Calculated properties

Q: What does DFT-PBEsol give for BiGeSbSe<sub>4</sub> (I-4m2, No. 119)?
A: The volume is 26.2 Å³ per atom.

Task: estimate the revTPSS result for TiTaCN (R3m).
Answer: volume 10.4 Å³ per atom

Task: estimate the PET-OMAD-S (machine-learned potential) result for Hf2ZrTiO8 (I-42m).
Answer: volume 10.8 Å³ per atom

Q: What does DFT-PBEsol give for O<sub>6</sub>PbSrTi<sub>2</sub> (P4mm, No. 99) (-1.5% axial strain in the [110] direction)?
A: The volume is 12.0 Å³ per atom.

Q: What does PET-OMAD-S (machine-learned potential) give for CuHg<sub>3</sub>S<sub>4</sub> (Pmm2, No. 25) (-1% (010) biaxial strain)?
A: The volume is 22.5 Å³ per atom.

Task: estimate the GFN1-xTB (tight binding) result for ordered WSe<sub>1.75</sub>S<sub>0.25</sub> (Cm, No. 8) (-1% (001) biaxial strain).
Answer: volume 18.3 Å³ per atom

Q: What does DFT-PBE give for CuIn<sub>3</sub> (P6<sub>3</sub>/mmc, No. 194)?
A: The volume is 24.1 Å³ per atom.

Task: estimate the DFT-PBEsol result for S<sub>2</sub>Sn (Fd-3m, No. 227) (+1.6% axial strain in the [111] direction).
Answer: volume 23.4 Å³ per atom

Q: What does DFT-PBE give for ordered Sc<sub>0.5</sub>Al<sub>0.5</sub>N (R-3m, No. 166)?
A: The volume is 10.0 Å³ per atom.

Q: What does PET-MAD-S 1.6 (machine-learned potential) give for ordered Ta<sub>0.5</sub>Nb<sub>0.5</sub>N (C2, No. 5) (-0.5% (010) biaxial strain)?
A: The volume is 11.4 Å³ per atom.

Q: What does PBEsol+D3 give for Ag<sub>2</sub>KPS<sub>4</sub> (I-42m, No. 121) (under 4 GPa)?
A: The volume is 19.6 Å³ per atom.
Measurements on Ag2KPS4 (I-42m) at ambient pressure find a volume of 22.56 Å³/atom (diffraction).

Q: What does PET-MAD-S 1.6 (machine-learned potential) give for MoReS<sub>2</sub>Te<sub>2</sub> (Imm2, No. 44) (+2% (010) biaxial strain)?
A: The volume is 22.3 Å³ per atom.

Q: What does PET-OMAD-S (machine-learned potential) give for AsIn<sub>4</sub>P<sub>2</sub>Sb (Cm, No. 8)?
A: The volume is 28.2 Å³ per atom.

Q: What does DFT (r2SCAN) give for Ba2YInSe5 (Cmc21)?
A: The volume is 30.4 Å³ per atom.
Experiment gives it a volume of 29.37 Å³/atom (153 K, diffraction).

Task: estimate the DFT (LDA) result for ReTe<sub>4</sub>W (P-6m2, No. 187) (under 1.5 GPa).
Answer: volume 23.1 Å³ per atom

Q: What does DFT-PBE give for GeSc<sub>2</sub>SeTe<sub>3</sub> (Imm2, No. 44) (+0.8% axial strain in the [010] direction)?
A: The volume is 28.4 Å³ per atom.

Q: What does r2SCAN+D4 give for As<sub>2</sub>Se<sub>3</sub> (C2/m, No. 12)?
A: The volume is 24.3 Å³ per atom.
When it is measured, the volume is 23.13 Å³/atom (diffraction).

Q: What does DFT-PBE give for NbO<sub>2</sub> (I4<sub>1</sub>/amd, No. 141) (-3% (001) biaxial strain)?
A: The volume is 11.5 Å³ per atom.
Experimentally, unstrained NbO2 (I41/a) has a volume of 11.69 Å³/atom (diffraction).

Q: What does DFT-PBEsol give for 18H-CSi (+1% (11-20) biaxial strain)?
A: The volume is 10.5 Å³ per atom.
In experiments on unstrained CSi (R3m), the volume is 10.33 Å³/atom (diffraction).

Q: What does CHGNet 0.3.0 (machine-learned potential) give for Ge<sub>2</sub>Pb<sub>2</sub>ScTa (C2, No. 5) (+4.5% (100) biaxial strain)?
A: The volume is 22.7 Å³ per atom.

Task: estimate the GFN1-xTB (tight binding) result for Al<sub>3</sub>AsP<sub>2</sub> (P-3m1, No. 164) (+2% (0001) biaxial strain).
Answer: volume 17.3 Å³ per atom

Q: What does DFT-PBEsol give for Bi<sub>2</sub>FeO<sub>6</sub>Sc (R3, No. 146) (+2% (0001) biaxial strain)?
A: The volume is 13.2 Å³ per atom.

Q: What does DFT-PBEsol give for CdPbSeTe (R3m, No. 160) (-0.8% axial strain in the [0001] direction)?
A: The volume is 27.5 Å³ per atom.

Task: estimate the r2SCAN+rVV10 result for MgSn3O4 (P4mm).
Answer: volume 17.4 Å³ per atom

Q: What does rev-vdW-DF2 give for Ge<sub>2</sub>Te<sub>5</sub>Y<sub>2</sub> (P-3m1, No. 164)?
A: The volume is 30.9 Å³ per atom.

Q: What does DFT-PBE give for TlInS2 (R-3m)?
A: The volume is 25.3 Å³ per atom.
Experimentally, it has a volume of 23.39 Å³/atom (diffraction).

Task: estimate the PET-OMAD-S (machine-learned potential) result for Pb (Fd-3m, No. 227) (under 1.5 GPa).
Answer: volume 39.5 Å³ per atom
When Pb (Fm-3m) at ambient pressure is measured, the volume is 30.33 Å³/atom (diffraction).

Q: What does PET-MAD-S 1.6 (machine-learned potential) give for AgCsO (I4/mmm, No. 139)?
A: The volume is 27.1 Å³ per atom.
Experiment gives it a volume of 26.96 Å³/atom (diffraction).

Q: What does Stillinger-Weber (force field) give for CdHgS2 (R3m)?
A: The volume is 25.0 Å³ per atom.

Q: What does r2SCAN+D3(BJ) give for ZrMoN2 (P-3m1)?
A: The volume is 11.0 Å³ per atom.

Task: estimate the DFT-PBEsol result for CsCrCl3 (C2/m) (remark: not the ground state).
Answer: volume 27.0 Å³ per atom
Experiment gives CsCrCl3 (P63mc) a volume of 28.38 Å³/atom (diffraction).

Task: estimate the PET-MAD-S 1.6+D3(BJ) (machine-learned potential) result for RbOH (P21/m).
Answer: volume 16.1 Å³ per atom